Calculated properties

At the DFT-PBE level, a SnTiS4(110) slab (space group Imma, no. 74) (film 5.0 angstroms in thickness) shows an ionization potential of 5.91 eV.

According to r2SCAN+D3(BJ), a 2D sheet of 1T-SnSSe (2L) (remark: doubtful) has an ionization potential of 6.68 eV.

At the DFT-r2SCAN level, a neutral S vacancy (site 3 of 3) in a sheet of SnPt2S3Se3 (27-atom cell) (remark: doubtful) shows an ionization potential of 4.88 eV.

According to DFT-PBEsol, an ordered Hf0.5Ti0.5O2(100) slab (space group P-421m, no. 113) (film 4.7 angstroms in thickness) has an ionization potential of 7.80 eV.

At the rev-vdW-DF2 level, a 2D sheet of orthorhombic GeSe (1L) shows an ionization potential of 4.67 eV. Experiment gives GeSe (orthorhombic layered, Pnma) an ionisation energy of 5.48 eV (XPS).

At the DFT-PBEsol level, a ZnBe3S2Te2(11-20) slab (space group R3m, no. 160) (film 9.6 angstroms in thickness) shows an ionization potential of 5.41 eV.

At the DFT-PBEsol level, an ordered Hf0.5Zr0.5O2(001) slab (space group P21, no. 4) (film 10.5 angstroms in thickness) shows an ionization potential of 3.81 eV.

According to DFT-r2SCAN, a 2D sheet of GaCuBr4 (space group P2/m, no. 10) (3L) has an ionization potential of 5.34 eV.